r2SCAN predicts that Ga2SiS (I-42d) (+1% uniaxial strain along [100]) has a mean atomic volume of 21.6 Å3/atom.

HSE06 predicts that MgTlInZnF6 (F-43m) has a mean atomic volume of 14.1 Å3/atom.

optPBE-vdW predicts that Y2Sc3N5 (R3m) has a mean atomic volume of 16.2 Å3/atom.

HSE06 gives ordered Cd0.6Hg0.4S (R3m) (-2% uniaxial strain along [0001]) a mean atomic volume of 25.5 Å3/atom.

Experimentally, NbRu (P4/mmm) has a volume of 15.88 Å³/atom (diffraction). HSE06 gives NbRu (P4/nmm) a mean atomic volume of 15.8 Å3/atom.

r2SCAN predicts that vacancy-ordered double perovskite cesium hexabromostannate has a mean atomic volume of 36.8 Å3/atom.

r2SCAN gives Rb2P3N3 (Fmmm) a mean atomic volume of 25.4 Å3/atom.

LDA gives GaAl2N3 (I-4m2) (at 6 GPa) a mean atomic volume of 10.4 Å3/atom.

LDA gives InHCl (I4/mmm) (remark: doubtful: it relaxed to a cell whose proportions differ from the given one's by over 8%) a mean atomic volume of 21.4 Å3/atom.

r2SCAN predicts that Al3NP2 (Imm2) (at 15 GPa) has a mean atomic volume of 14.8 Å3/atom.

HSE12s gives Sc2HfS4 (Cmmm) a mean atomic volume of 19.5 Å3/atom.

MACE-MPA-0 (machine-learned potential) predicts that CaNiAg (Imma) has a mean atomic volume of 19.0 Å3/atom.

rev-vdW-DF2 predicts that Y2CS (R-3m) has a mean atomic volume of 18.7 Å3/atom.

When AgAlSe2 (I-42d) is measured, the volume is 23.83 Å³/atom (diffraction). r2SCAN gives silver aluminum selenide (P42/m) a mean atomic volume of 29.9 Å3/atom.

HSE06 gives ordered MgS0.25Te0.25Se0.5 (Amm2) a mean atomic volume of 27.1 Å3/atom.

r²SCAN+D3(BJ)-ATM gives Rb2CdCl2Br2 (I4/mmm) a mean atomic volume of 32.8 Å3/atom.

HSE06 predicts that TaGeSb (P4/nmm) has a mean atomic volume of 18.9 Å3/atom.

PBEsol predicts that BaSrPtBr (P21/m) has a mean atomic volume of 31.1 Å3/atom.

PET-OMAD-S (machine-learned potential) predicts that Mg3Zn3Se5Te (P3m1) has a mean atomic volume of 25.2 Å3/atom.

HSE06 predicts that Cu5Au (C2/m) has a mean atomic volume of 13.0 Å3/atom.

HSE06 gives CuIn4AlSe8 (P-42m) a mean atomic volume of 27.7 Å3/atom.

r2SCAN gives Ta4AlW5 (P4/mmm) (-0.5% biaxial strain in the (001) plane) a mean atomic volume of 16.4 Å3/atom.

When unstrained ZrCo2 (Fd-3m) is measured, the volume is 13.89 Å³/atom (diffraction). TM predicts that C15 ZrCo2 (Fd-3m) (+1.6% uniaxial strain along [001]) has a mean atomic volume of 13.3 Å3/atom.

PET-OMAD-S (machine-learned potential) gives LiAg3I4 (I-42m) (+3% biaxial strain in the (001) plane) a mean atomic volume of 33.5 Å3/atom.